Calculated properties

W3Ti2CN4 (space group P3m1, trigonal) ((0001) in-plane biaxial strain of -1.5%) was studied in MS2, where its density of states within about 0.2 eV of the Fermi level equals 0.383 states/eV per atom.

Within LAK, Zn2SbBr (space group P3m1) is found to have a density of states within about 0.2 eV of the Fermi level of 0.129 states/eV per atom.

Within GGA-PBE, cubic lead hafnate (under 2 GPa) (remark: doubtful) is found to have a hole mass (harmonic mean over directions) of 1.614 m_e.

Within r2SCAN+rVV10, Ru3Mo (space group Pm-3m, cubic) is found to have an elastic constant C44 of 237.7 GPa, a Poisson's ratio (Hill average) of 0.272, a longitudinal speed of sound in a polycrystal of 6.878 km/s, a transverse speed of sound in a polycrystal of 3.848 km/s and an elastic Debye temperature of 529.3 K.

Within HSE, HfFe2BaO6 (space group R3, rhombohedral) is found to have a theoretical band gap of 3.38 eV.

In2PSb (space group R3m) was studied in GGA-PBE, where its volume equals 31.3 Å³/atom.

hcp iridium (space group P63/mmc, hexagonal) (under 20 GPa) was studied in r²SCAN (remark: doubtful), where its mean Fermi velocity equals 5.790 10⁵ m/s.

Within r2SCAN+rVV10, 1T-TaSe2 (space group P-3m1) is found to have a density of states within about 0.2 eV of the Fermi level of 0.522 states/eV per atom and a mean Fermi velocity of 5.161 10⁵ m/s.

Hg4S3Se (space group P3m1, trigonal) was studied in SevenNet-l3i5 (machine-learned potential) (remark: without LO-TO splitting), where its highest zone-center phonon equals 260 cm-1.

GaInSe3 (space group R3c, rhombohedral) was studied in revPBE, where its theoretical band gap equals 0.00 eV.

Zn2GeSiN4 (space group P21, monoclinic) ((100) in-plane biaxial strain of +1.5%) was studied in GGA-PBE, where its energy relative to the unstrained cell equals 5.539 meV/atom and its mean in-plane stress, positive in tension equals 5.349 GPa.

Co3GdB2 (space group P6/mmm, hexagonal) (under uniaxial strain of +3% in the [0001] direction) was studied in GGA-PBE, where its magnetic moment equals 1.14 μB/atom. Measurements on unstrained Co3GdB2 (P6/mmm) find a saturation moment per atom of 1.15 μB (magnetization).

Within PET-OMAD-S (machine-learned potential), Cu5Ni (space group C2/m, monoclinic) ((001) in-plane biaxial strain of -2%) is found to have a volume of 10.8 Å³/atom.

cubic germanium telluride (space group Fm-3m, cubic) was studied in GGA-PBEsol, where its lattice constant a equals 5.892 Å, its density equals 6.501 g/cm³ and its mean distance to the nearest neighbour equals 2.946 Å. Experiment gives it a = 6 Å (cubic rock-salt) and a density of 6.19 g/cm³ (β, cubic).

Within GGA-PBE, B2 ScAl (space group Pm-3m) is found to have a density of 3.102 g/cm³, a mean distance to the nearest neighbour of 2.924 Å, a lattice constant a of 3.377 Å and a mean distance from the Al site to its 8 nearest neighbours of 2.924 Å. When it is measured, a = 3.45 Å (CsCl type, 298 K).

Within r²SCAN, HfGeSiN4 (space group Pm, monoclinic) is found to have a theoretical smallest direct gap of 2.631 eV.

Zn2Hg2S3Se (space group P3m1, trigonal) was studied in HSE06@PBE, where its theoretical band gap equals 1.21 eV.

B1 indium antimonide (under uniaxial strain of +1% in the [111] direction) was studied in PW91 (remark: doubtful: the k-mesh, or the interpolation on it, may be too coarse), where its density of states within about 0.2 eV of the Fermi level equals 0.618 states/eV per atom and its mean Fermi velocity equals 9.941 10⁵ m/s.

Within r²SCAN, TiHfSr2O6 (space group Pmm2, orthorhombic) (+3% biaxial strain in (001), no Poisson relaxation) is found to have an electron effective mass of 1.63 m_e.

Within PW91, NiV6Si (space group Pm-3, cubic) is found to have a magnetic moment of 0.00 μB/atom.

Ga5As4Sb (space group Imm2, orthorhombic) ((010) in-plane biaxial strain of +0.5%) was studied in GGA-PBEsol, where its volume equals 24.0 Å³/atom.

SnZrGeSi3N8 (space group R3m, rhombohedral) (uniaxial [0001] strain of +2.4%, laterally clamped) was studied in r²SCAN, where its mean distance to the nearest neighbour equals 1.916 Å, its shortest distance from Ge to its first shell of neighbours equals 1.857 Å and its longest distance from Ge to its first shell of neighbours equals 1.857 Å.

Within SevenNet-0 (machine-learned potential), L10 FeNi is found to have an energy relative to the R-3m order of -41.08 meV/atom.

Within PBE0, 2H-lead iodide (space group P-3m1, trigonal) ((0001) in-plane biaxial strain of -3%) is found to have a theoretical smallest direct gap of 3.604 eV. Experiment gives unstrained PbI2 (P-3m1) a band gap of 2.32 eV (298 K, direct).

Zn4MgO5 (space group R3m, rhombohedral) ((0001) in-plane biaxial strain of +3%) was studied in LDA, where its electron effective mass equals 0.14 m_e.

TiLi5NAs2 (space group P4/mmm, tetragonal) was studied in GGA-PBEsol, where its density of states within about 0.2 eV of the Fermi level equals 0.153 states/eV per atom, its shear modulus (Hill average) equals 52.45 GPa, its Young's modulus (Hill average) equals 124.6 GPa, its elastic constant C11 equals 114.3 GPa, its elastic constant C12 equals 36.14 GPa and its elastic constant C13 equals 22.13 GPa.

Within PET-OMat-S (machine-learned potential), PbSi2Ge3 (space group P3m1, trigonal) is found to have a shear modulus (Hill average) of 28.94 GPa, a Young's modulus (Hill average) of 73.36 GPa, an elastic constant C11 of 91.86 GPa, an elastic constant C12 of 28.62 GPa, an elastic constant C13 of 33.87 GPa and an elastic constant C33 of 97.44 GPa.

Within PBE+U, Mg3RhFeO6 (space group C2/c) is found to have a magnetic moment of 0.00 μB/atom.

Pd4SiGe3 (space group Pm, monoclinic) (under 20 GPa) was studied in PET-MAD-S 1.6 (machine-learned potential), where its volume equals 14.1 Å³/atom.

VMoTe4 (space group P-6m2, hexagonal) was studied in GGA-PBEsol, where its density of states within about 0.2 eV of the Fermi level equals 0.252 states/eV per atom, its spin polarisation near the Fermi level equals -28.19 % and its largest spin moment on one atom equals 1.000 μB.

Within GW (G₀W₀@PBE), GeSiO4 (space group P-421m) is found to have a theoretical smallest direct gap of 4.975 eV.

SrAl2TiO6 (space group R32) was studied in SevenNet-0+D3(BJ) (machine-learned potential) (remark: without LO-TO splitting), where its highest zone-center phonon equals 849 cm-1.